Computed values

HgAg2 in P6/mmm
functional: PET-OMAD-S (machine-learned potential)
volume: 18.1 Å3/atom

CaTi2O5 in Pmmn
functional: PET-MAD-S 1.6 (machine-learned potential)
volume: 12.6 Å3/atom

InB5N5Sb in P3m1
functional: optB88-vdW
volume: 9.4 Å3/atom

WTiSi2 in Pmc21
functional: r²SCAN
volume: 14.3 Å3/atom

MnNbSi2 in Pmn21
functional: PET-OMat-S (machine-learned potential)
volume: 13.6 Å3/atom

ordered InAs0.75P0.25 in P-43m
functional: PBE
volume: 28.8 Å3/atom

Al2GaLuO6 in C2/m
functional: SevenNet-0+D3(BJ) (machine-learned potential)
volume: 11.4 Å3/atom

SnCsClI2 in P4/mmm, at p = 1 GPa
functional: PBE
volume: 42.7 Å3/atom

NbSnTe4 in P-6m2, at p = 4 GPa
functional: rev-vdW-DF2
volume: 26.4 Å3/atom

ordered AlAs0.5Sb0.5 in R3m
functional: PBE
volume: 26.8 Å3/atom

Y2MgO4 in I4/mmm
functional: PBEsol
volume: 11.8 Å3/atom

TaHf2AlO8 in I-4
functional: PBEsol
volume: 10.3 Å3/atom

Co3Ru3MoTi in P4mm
functional: r²SCAN
volume: 12.7 Å3/atom

SnPb2S4 in Ama2
functional: AM05
volume: 26.1 Å3/atom

ThFe2 in Fd-3m, at 3 GPa
functional: MACE-MPA-0 (machine-learned potential)
volume: 16.4 Å3/atom
measured: ThFe2 (I4/mmm) at ambient pressure: volume = 26.69 Å³/atom (diffraction)

WN in P63mc
functional: PBEsol
volume: 11.5 Å3/atom
measured: WN (P-6m2): volume = 10.23 Å³/atom (diffraction)

Ni2Co2Fe3 in Cm, biaxially strained by +1.5% in the (010) plane
functional: MACE-MPA-0 (machine-learned potential)
volume: 11.7 Å3/atom

Sn2NiAu in R3
functional: PBE
volume: 20.5 Å3/atom

PbCsI3 in I4/mcm
functional: PBEsol
volume: 47.1 Å3/atom
measured: PbCsI3 (Pnma): volume = 44.51 Å³/atom (295 K, diffraction)

VNbTaN3 in P3m1
functional: LDA
volume: 9.7 Å3/atom

Sn2NiPd in Pmc21
functional: SevenNet-l3i5 (machine-learned potential)
volume: 18.5 Å3/atom

AgCuPdAl in F-43m
functional: PBEsol
volume: 14.1 Å3/atom

G-phase Ni16Mg6Ge7
functional: PBE
volume: 13.2 Å3/atom

Zr2SrPbO6 in P4/mmm
functional: MACE-MPA-0 (machine-learned potential)
volume: 14.8 Å3/atom